crystal, space group, method, remark, result, lab value
AlCuNi2, "P4/mmm, No. 123", EAM (force field), doubtful: it relaxed to a cell whose proportions differ from the given one's by over 8%, bulk modulus 65 GPa, -
antifluorite lithium oxide, -, PET-OMat-S+D3(BJ) (machine-learned potential), -, volume 8 Å³/atom, volume = 8.23 Å³/atom (diffraction)
TaFeF6, "Fm-3m, No. 225", CHGNet 0.3.0 (machine-learned potential), -, lowest optical phonon at the zone centre (negative if imaginary) -55.23 cm⁻¹, -
Ga2CS, "I-42d, No. 122", DD-r²SCANH, -, calculated band gap 2.8 eV, -